First-principles data

Calculations on monoclinic Ba2HgO2Cl2 (C2/m) with r2SCAN+D3(BJ)-ATM yield an atomic volume of 24.6 Å3/atom.
Calculations on zinc-blende GaSb (F-43m) (under biaxial strain of +1.5% in the (110) plane) with r2SCAN+D4 yield an atomic volume of 29.1 Å3/atom.
Calculations on MgZn3Se2Te2 (Amm2) with vdW-DF3-opt1 yield an atomic volume of 26.4 Å3/atom.
Calculations on wurtzite ZnSe (+2% strain applied along the [1-100] axis) with DFT (r2SCAN) yield an atomic volume of 22.9 Å3/atom. Experimentally, unstrained ZnSe (P63mc) has a volume of 22.39 Å³/atom (diffraction).
With rigid-ion Morse (force field), we obtain for orthorhombic SiO2 (Ibam) (under biaxial strain of -2.4% in the (010) plane) an atomic volume of 11.7 Å3/atom. Experiment gives unstrained SiO2 (P3221) a volume of 12.56 Å³/atom (diffraction).
With DFT (PBEsol), we obtain for KNa3C4N4 (Fmm2) an atomic volume of 17.2 Å3/atom.
Calculations on rhombohedral TaNiSi4 (R-3m) with r2SCAN+rVV10 yield an atomic volume of 14.6 Å3/atom.
Calculations on tetragonal Y2LuAlO (P4/mmm) (under 15 GPa) with optB86b-vdW yield an atomic volume of 17.8 Å3/atom.
Calculations on cubic CrIr3 (Pm-3m) with MACE-MPA-0 (machine-learned potential) yield an atomic volume of 14.0 Å3/atom.
Calculations on tetragonal La2Ru2GeSi (P4mm) with PET-OMAD-S (machine-learned potential) yield an atomic volume of 21.2 Å3/atom.
Calculations on triclinic MgBeGe2As3P (P1) with DFT (PBEsol) yield an atomic volume of 21.4 Å3/atom.
With MACE-MPA-0 (machine-learned potential), we obtain for MgLaNi2P2 (P-3m1) (-1% biaxial strain in the (11-20) plane) an atomic volume of 16.3 Å3/atom.
With DFT (r2SCAN), we obtain for monoclinic PbSn2ZnS4 (Cm) (under biaxial strain of -1.5% in the (100) plane) an atomic volume of 25.3 Å3/atom.
With DFT (r2SCAN), we obtain for orthorhombic InGa2N3 (Imm2) (under biaxial strain of +2% in the (100) plane) an atomic volume of 13.1 Å3/atom.
Calculations on trigonal ZrSnS3Se (P3m1) with rVV10 yield an atomic volume of 24.3 Å3/atom.
With PET-OMat-S (machine-learned potential), we obtain for trigonal In2AlP2As (P-3m1) an atomic volume of 20.3 Å3/atom.
Calculations on β1-Ni3Si with optB86b-vdW yield an atomic volume of 10.6 Å3/atom.
With DFT (PBEsol), we obtain for tetragonal ordered In0.75Al0.25As (I-42m) an atomic volume of 26.7 Å3/atom.
With HSEsol, we obtain for Tl2ZnF4 (I4/mmm) an atomic volume of 16.5 Å3/atom.
With SCAN, we obtain for monoclinic Mg3PBr3 (Pm) an atomic volume of 29.3 Å3/atom.
With DFT (r2SCAN), we obtain for SrAlF6 (Fm-3m) (+3.6% biaxial strain in the (001) plane) an atomic volume of 19.8 Å3/atom.
Calculations on Ba4SiGe3O12 (P1) with DFT (r2SCAN) yield an atomic volume of 16.8 Å3/atom.
Calculations on Ge9Sn5 (R3m) with DFT (PBEsol) yield an atomic volume of 27.0 Å3/atom.
Calculations on tetragonal Au2CuSiTe4 (I-4) with DFT (r2SCAN) yield an atomic volume of 28.1 Å3/atom.